Computed values

Crystal	Symmetry	System	experiment	Method	Computed band gap [eV]
LuOH	Fddd	at 9 GPa	-	HSE06	3.2
fluorite magnesium difluoride	-	[110] axis strained uniaxially by -2%	unstrained MgF2 (P42/mnm): band gap 12.0 eV	rSCAN	7.4
AsAlNSb	R3m	-	-	GGA-PBEsol	0.0
Ni4Hg3Sn3	P2/m	+1.5% biaxial strain in the (001) plane	-	LDA	0.0
α-quartz GeO2	P3121	-	band gap 6.6 eV (hexagonal, quartz type)	HSE06@PBE	5.0
Cs2PdC2	P-3m1, No. 164	-	-	GW (G0W0 from PBE)	2.3
AgCu3InBi	P-6m2, No. 187	-	-	LAK	0.0
SnCO4	Cc, No. 9	(001) in-plane biaxial strain of -2%	-	HSE06@PBE	4.2
GaAlN2	P3m1, No. 156	(11-20) in-plane biaxial strain of +0.75%	-	HSE06@PBE	3.8
InGa3P4	Cm	+3.6% biaxial strain in the (100) plane, other dimensions held	-	GGA-PBEsol	0.7
AlB3As4	Imm2	-	-	PBE+D3(BJ)	0.4
MgCdZn2O4	Amm2	-	-	PBE0@PBE	3.0
CdAl2HfO6	P-3m1, No. 164	(0001) in-plane biaxial strain of -1.5%	-	HSE06@PBE	3.4
cubic perovskite lead metastannate	Pm-3m, No. 221	-	PbSnO3 (Fd-3m): band gap 2.8 eV (powder, UV-vis diffuse reflectance)	GGA-PBEsol	1.4
TlBiW2O6	Pmm2, No. 25	-	-	HSE06	0.0
wurtzite ZnTe	P63mc	at 2 GPa	ZnTe (P63mc): band gap 2.3 eV (nanostructure, micro-photoluminescence of single nanowires at room temperature)	GW (G0W0 from PBE)	2.4
TiMoN	I41md, No. 109	(001) in-plane biaxial strain of +1.6%	-	LDA (VWN)	0.0
Ta5SbAs3	Cm, No. 8	(001) in-plane biaxial strain of -1%	-	GGA-PBEsol	0.0
Ba2HfO4	I4/mmm, No. 139	-	-	HSE06@PBE	5.0
HfTi3O8	Amm2, No. 38	cell parameters taken from HfZr3O8	-	GGA-PBEsol	1.9
HfNbVWO8	Pmmm, No. 47	-	-	HSE06	0.0
Zn3B2Ge3C2	P-6m2, No. 187	-	-	GGA-PBE	0.0
Al4P2AsSb	P-42m, No. 111	-	-	r²SCAN	0.9
InScO3	R-3c, No. 167	-	-	r2SCANh	3.3
Ga3P2As	Cc	-3% biaxial strain in the (001) plane	-	GGA-PBEsol	1.0
Cu2InAlO4	C2/m, No. 12	(001) in-plane biaxial strain of +1%	-	GGA-PBEsol	0.9
BiSbSe3	-	ultrathin sheet	-	GGA-PBE	0.7
SnSb2Te4	-	sheet	-	GGA-PBEsol	0.6
Mo2Se3Te	P3m1	-0.5% uniaxial strain along [11-20]	Mo2Se3Te (alloy, P63/mmc): optical gap 1.42 eV (1 layer, photoluminescence peak)	HSE06@PBE	1.0
SrZrN2	P4/nmm, No. 129	20 GPa	-	optB88-vdW	1.2
WTiO4	Cmmm	+3% biaxial strain in the (010) plane	-	r²SCAN	0.0
ScAl3N4	Pm-3m	at 4 GPa	-	PBE0	4.1